First-principles data

Experimentally, BAs (F-43m) has a = 4.78 Å (zincblende, 298 K). According to revPBE, zinc-blende boron arsenide has a unit-cell parameter a of 4.833 Å.
In experiments on Nb5Ge3 (I4/mcm), a = 10.165, c = 5.135 Å (tetragonal, X-ray diffraction). According to BEEF-vdW, tetragonal Nb5Ge3 has a unit-cell parameter a of 10.231 Å and a c-axis lattice parameter of 5.166 Å.
Experiment gives Co2MnSi (Fm-3m) a = 5.654 Å (L2_1 Heusler). According to BEEF-vdW, Heusler Co2MnSi [Fm-3m, no. 225] has a unit-cell parameter a of 5.644 Å.
In the lab, CaV2O6 (C2/m) shows a = 10.049, b = 3.671, c = 7.033 Å (powder XRD, on the paper's own axes). According to MS2, calcium metavanadate (CaV2O6) [C2/m, no. 12] has a unit-cell parameter a of 10.333 Å, a b of 3.636 Å, a c-axis lattice parameter of 7.165 Å and a beta of 102.60 °.
In experiments on CaBr2 (Pnnm), a = 6.584, b = 6.871, c = 4.342 Å (diffraction, on the paper's own axes). At the LAK level, CaCl2-type CaBr2 [Pnnm] shows a unit-cell parameter a of 6.543 Å, a b of 6.978 Å and a c-axis lattice parameter of 4.333 Å.
In the lab, Pd2TiIn (Fm-3m) shows a = 6.365 Å. According to rev-vdW-DF2, Heusler Pd2TiIn has a unit-cell parameter a of 6.408 Å.
In the lab, IrAs3 (Im-3) shows a = 8.467 Å (skutterudite, 298 K). According to BEEF-vdW, iridium triarsenide (IrAs3) [Im-3, no. 204] has a unit-cell parameter a of 8.628 Å.
When Sr5Nb4O15 (P-3c1) is measured, a = 5.655 Å (powder X-ray diffraction). At the r2SCAN level, Sr5Nb4O15 [P-3c1] shows a unit-cell parameter a of 5.671 Å and a c-axis lattice parameter of 22.955 Å.
As measured, Zr2Ni (I4/mcm) has a = 6.483, c = 5.267 Å (CuAl2 (C16) type, 298 K). According to r²SCAN+rVV10, C16 Zr2Ni has a unit-cell parameter a of 6.456 Å and a c-axis lattice parameter of 5.219 Å.
In experiments on InN (P63mc), a = 3.54, c = 5.74 Å (wurtzite). According to rev-vdW-DF2, wurtzite indium nitride has a unit-cell parameter a of 3.559 Å and a c-axis lattice parameter of 5.760 Å.
As measured, TlInSe2 (I4/mcm) has a = 8.075 Å. According to revTPSS, tetragonal thallium indium diselenide [I4/mcm, no. 140] has a unit-cell parameter a of 8.043 Å and a c-axis lattice parameter of 6.850 Å.
In the lab, ZnCr2Se4 (Fd-3m) shows a = 10.44 Å (spinel). According to LDA, spinel ZnCr2Se4 has a unit-cell parameter a of 10.265 Å.
As measured, Bi4GeTe7 (P-3m1) has a = 4.36 Å (GeSb4Te7 type, trigonal). At the vdW-DF-cx level, Bi4GeTe7 [P-3m1, no. 164] shows a unit-cell parameter a of 4.353 Å and a c-axis lattice parameter of 23.797 Å.
In the lab, Zr5Si3 (P63/mcm) shows a = 7.885 Å (hexagonal). According to r²SCAN-L, D88 Zr5Si3 has a unit-cell parameter a of 7.986 Å and a c-axis lattice parameter of 5.572 Å.
Experimentally, FeSO4 (Pnma) has a = 8.704, b = 6.801, c = 4.787 Å (293 K, diffraction, on the paper's own axes). According to RPBE, ferrous sulfate (FeSO4) [Pnma, no. 62] has a unit-cell parameter a of 8.890 Å, a b of 7.107 Å and a c-axis lattice parameter of 4.966 Å.
Experiment gives MoO3 (Pnma) a = 3.958, b = 13.864, c = 3.698 Å (orthorhombic layered alpha, powder XRD, on the paper's own axes). At the r2SCAN level, orthorhombic molybdenum trioxide shows a unit-cell parameter a of 14.394 Å, a b of 3.678 Å and a c-axis lattice parameter of 3.929 Å.
When CoCO3 (R-3c) is measured, a = 4.658, c = 14.958 Å (calcite type (cobalticalcite), 299 K, X-ray diffraction). At the vdW-DF3-opt2 level, CoCO3 [R-3c] shows a unit-cell parameter a of 4.653 Å and a c-axis lattice parameter of 14.692 Å.
In experiments on Mn3Sn (P63/mmc), a = 5.674, c = 4.537 Å (Ni3Sn (D0_19) type, Sn-saturated at 475-635 C, X-ray diffraction). According to PBEsol, Mn3Sn [P63/mmc, no. 194] has a unit-cell parameter a of 5.362 Å and a c-axis lattice parameter of 4.267 Å.
Measurements on CaC2 (I4/mmm) find a = 3.88 Å. According to BLYP, CaC2 [I4/mmm] has a unit-cell parameter a of 3.959 Å and a c-axis lattice parameter of 6.418 Å.
In experiments on V3Sn (Pm-3n), a = 4.975 Å (diffraction). According to BLYP, A15 V3Sn has a unit-cell parameter a of 5.024 Å.
In experiments on Fe2BP3O12 (P63/m), a = 8.035, c = 7.416 Å (hexagonal, single crystal). According to rev-vdW-DF2, Fe2BP3O12 [P63/m, no. 176] has a unit-cell parameter a of 8.040 Å and a c-axis lattice parameter of 7.467 Å.
As measured, Na2MoO4 (Fd-3m) has a = 9.109 Å (298 K, time-of-flight neutron powder diffraction). According to r²SCAN+D4, sodium molybdate (Na2MoO4) [Fd-3m, no. 227] has a unit-cell parameter a of 9.036 Å.
When CeRh3 (Pm-3m) is measured, a = 4.02 Å (Cu3Au type). According to AM05, CeRh3 [Pm-3m, no. 221] has a unit-cell parameter a of 3.991 Å.
In the lab, BaFeSi4O10 (P4/ncc) shows a = 7.495, c = 16.05 Å (gillespite, X-ray diffraction). According to revPBE, gillespite (BaFeSi4O10) has a unit-cell parameter a of 7.630 Å and a c-axis lattice parameter of 16.693 Å.
At the HSE06+D3 level, Heusler Ru2HfSn shows a unit-cell parameter a of 6.308 Å.
Measurements on SnS (Pnma) find a = 3.98, b = 4.33, c = 11.18 Å (orthorhombic layered, on the paper's own axes). At the vdW-DF3-opt2 level, alpha-SnS [Pnma] shows a unit-cell parameter a of 11.255 Å, a b of 4.013 Å and a c-axis lattice parameter of 4.323 Å.
According to B3LYP, Li2Mo2O5(SeO3)2 [Pmn21, no. 31] has a unit-cell parameter a of 8.389 Å, a b of 16.946 Å and a c-axis lattice parameter of 19.573 Å.
Measurements on Zn2GeO4 (R-3) find a = 14.19, c = 9.46 Å (R-3). According to PBEsol, zinc germanate (Zn2GeO4) [R-3, no. 148] has a unit-cell parameter a of 14.258 Å and a c-axis lattice parameter of 9.508 Å.
Experiment gives CdSiO3 (P21/c) a = 6.946, b = 7.256, c = 15.07 Å (on the paper's own axes). According to r2SCAN, parawollastonite-type cadmium metasilicate has a unit-cell parameter a of 6.973 Å, a b of 7.266 Å and a c-axis lattice parameter of 15.072 Å.
As measured, V2O3 (R-3c) has a = 4.952, c = 14.005 Å (corundum, 298 K). According to HSEsol, corundum-type V2O3 [R-3c] has a unit-cell parameter a of 4.961 Å and a c-axis lattice parameter of 13.789 Å.
At the r²SCAN+D4 level, FeB-type YPt [Pnma, no. 62] shows a unit-cell parameter a of 7.042 Å, a b of 4.485 Å and a c-axis lattice parameter of 5.537 Å.
Measurements on LaRu2 (Fd-3m) find a = 7.702 Å (experimental value quoted from Compton and Matthias). According to PBEsol, C15 LaRu2 [Fd-3m] has a unit-cell parameter a of 7.601 Å.